Simulation summary

compound  space group  system  method  cell volume per atom [Å³ per atom]  observed
K2NiF4-type Ca2GeO4  -  uniaxial [110] strain of +1.5%  r²SCAN  11.8  unstrained Ca2GeO4 (Pnma): volume 14.46 Å³/atom (295 K, diffraction)
Cu5W  Amm2  -1.5% equibiaxial strain in (100)  GGA-PBEsol  12.1  -